Calculated properties

When a (001) slab of alpha-zirconium monosilicide [Pnma, #62] (film thickness 10.6 Å) is calculated with PET-MAD-S 1.6 (machine-learned potential), the surface energy is 2.32 J/m^2.

We ran PBE+D3(BJ) on a (110) slab of rock-salt calcium telluride [Fm-3m, #225] (film thickness 11.1 Å) and found that its ionization potential (IP) is 4.19 eV.

When Hf-site Sc in anatase hafnium oxide [I41/amd, #141] (1 out of 10) is calculated with DFT-PBE, the lattice parameter along the a axis is 4.018 Å, the c is 10.54 Å, the mean distance between the dopant and its 6 nearest neighbours is 2.125 Å and the volume change per atom is 0.255 %.

When Ta substituting for Mo in MoCo2 [I41/amd] (under -1.2% of biaxial strain in the (001) plane, 1 in 8) is calculated with DFT-PBEsol, the DOS near E_F (about ±0.4 eV) is 1.566 states/eV per atom, the spin polarisation of the electronic states near the Fermi level is -11.46 %, the total spin moment m_s of the cell is 7.326 μ_B and the largest local magnetic moment (spin contribution) is 0.433 μ_B.

When In-site Cd in Sc6In2CN [Fm-3m, #225] (1 out of 8) is calculated with DFT (r2SCAN), the substitution energy is 0.79 eV.

We ran SevenNet-l3i5 (machine-learned potential) on Nd2SbO2 [I4/mmm, #139] and found that its volume is 22.2 Å3/atom.

When the neutral Al vacancy (next to 6 Al, 4 Cu and 1 Ni) in CoNiCu2Al6 [P3m1, #156] (30-atom simulation cell, with respect to the elemental phases) is calculated with DFT (r2SCAN), the E_form is 2.49 eV.

We ran DFT-PBEsol on a (110) slab of Fe4Ni [I4/m, #87] (film thickness 4.4 Å) and found that its surface energy is 3.01 J/m^2.

When Ga-site Sn (next to 1 As and 3 P) in Ga3PAsSb [P3m1, #156] (1 out of 12) is calculated with revPBE, the calculated highest occupied to lowest unoccupied eigenvalue gap is 0.000 eV.

We ran revPBE on a (110) slab of tetragonal chromium monoboride (film thickness 4.1 Å) (remark: doubtful) and found that its surface energy is 2.89 J/m^2.

When W-site Cr in α-tungsten disilicide (1 out of 9) is calculated with MACE-MPA-0 (machine-learned potential), the substitution energy is 0.41 eV.

We ran PBE+D3(BJ) on a nanosheet of SnMoS4 [Pmmn, #59] (layer number N = 1) and found that its formation energy is -0.35 eV atom⁻¹.

We ran hybrid DFT (HSE06) on a (010) slab of CsHClF [Ima2, #46] (film thickness 10.3 Å) and found that its calculated lowest direct bandgap is 6.324 eV.

We ran DFT (LDA) on a nanosheet of monoclinic molybdenum ditelluride (layer number N = 1) and found that its DOS near E_F (about ±0.2 eV) is 0.270 states/eV per atom.

We ran SevenNet-l3i5 (machine-learned potential) on a (110) slab of PtAl [P4/mmm, #123] (film thickness 9.1 Å) and found that its surface energy is 1.01 J/m^2.

When HfSi3O8 [Immm, #71] is calculated with DFT-PBEsol, the calculated band gap E_g is 3.54 eV.

We ran DFT-PBEsol on a (010) slab of ordered Ta0.5Nb0.5Al3 [C2/m, #12] (film thickness 5.7 Å) and found that its DOS near E_F (about ±0.2 eV) is 0.690 states/eV per atom.

When a (100) slab of PdNiSi2 [P21, #4] (film thickness 13.6 Å) is calculated with DFT-PBE, the calculated band gap E_g is 0.00 eV.

When In-site Pb in corundum-type indium oxide [R-3c, #167] (1 out of 12) is calculated with DFT (LDA), the calculated largest energy gap near the Fermi level is 0.204 eV and the calculated highest occupied to lowest unoccupied eigenvalue gap is 0.000 eV. In the lab, undoped In2O3 (rhombohedral (corundum-type), from the matched diffraction card and hexagonal indexing, R-3c) shows an optical gap of 3.08 eV (powder, UV-visible absorption).

We ran DFT-PBEsol on the (110) surface of ZrPtSi [F-43m] (4.3 Å film) and found that its surface energy is 2.09 J/m^2.

We ran DFT-PBEsol on a (0001)-oriented film of aluminum (ca. 12 Å thick, outermost aluminum exchanged for cobalt) and found that its calculated band gap E_g is 0.00 eV.

When a neutral interstitial F atom in CuAu-ordered In0.5Ga0.5P (supercell size: 32 atoms) is calculated with DFT-PBE, the calculated largest energy gap near the Fermi level is 0.780 eV and the calculated highest occupied to lowest unoccupied eigenvalue gap is 0.000 eV. In the lab, undoped In0.5Ga0.5P (phase not stated) shows a band gap of 1.8 eV.

When Pd-site Au in LaPdCu4 [R3m, #160] (1 out of 4) is calculated with DFT-PBEsol, the substitution energy is 0.33 eV.

When a neutral O vacancy (site 2 of 4) in MgZn3O4 [P3m1] (32-atom cell) is calculated with DFT-PBE, the calculated largest energy gap near the Fermi level is 0.898 eV and the calculated highest occupied to lowest unoccupied eigenvalue gap is 0.898 eV. Experimentally, MgZn3O4 (alloy, P63mc) has a band gap of 3.83 eV (film, optical absorption).